Simulation summary

| crystal | symmetry | method | result | lab value |
|---|---|---|---|---|
| Sr2YRuO6 | P1 | DFT (r2SCAN) | volume 13.8 Å³/atom | - |
| orthorhombic Co₂MnO₄ | Imma, no. 74 | r²SCAN+U | calculated least direct gap 0.39 eV | - |
| orthorhombic Mn₃Ru | Cmcm, no. 63 | DFT (r2SCAN) | volume 13.9 Å³/atom | - |
| tetragonal CsCaBi | P4/nmm, no. 129 | r²SCAN with spin-orbit coupling | spin splitting at the valence edge in r2SCAN 0.000 meV; Rashba coefficient of the valence edge in r2SCAN 0.00 eV Å; spin splitting at the conduction edge in r2SCAN 0.000 meV; Rashba coefficient of the conduction edge in r2SCAN 0.00 eV Å; valley splitting of the valence edge in r2SCAN 0.000 meV | - |
| LiMoN2 | R3m | DFT (r2SCAN) | largest atomic moment 0.12 μB; magnetisation 0.09 T; size of the spin polarisation at Fermi level 32 %; lead of parallel spins over the best other order 2 meV per magnetic atom | - |
| hexagonal CsNdO₂ | P6₃/mmc, no. 194 | r²SCAN+rVV10 | volume 20.0 Å³/atom | volume = 20.03 Å³/atom (diffraction) |
| orthorhombic Lu₂Ni₃B₆ | Cmmm, no. 65 | DFT (r2SCAN) | largest atomic moment 0.23 μB; magnetisation 0.04 T; size of the spin polarisation at Fermi level 9 %; lead of parallel spins over the best other order 3 meV per magnetic atom | - |
| Mg2RhB2 | Immm | DFT (r2SCAN) | formation energy -0.25 eV/atom | - |